[r²SCAN+rVV10] ordered Ge0.125Si0.875C (P3m1), -1% uniaxial strain along [0001]: volume = 10.4 Å³ per atom
[LDA] PbBr2 (P63mc): volume = 32.6 Å³ per atom [experimental value: PbBr2 (Pnma): volume 30.32 Å³/atom (diffraction)]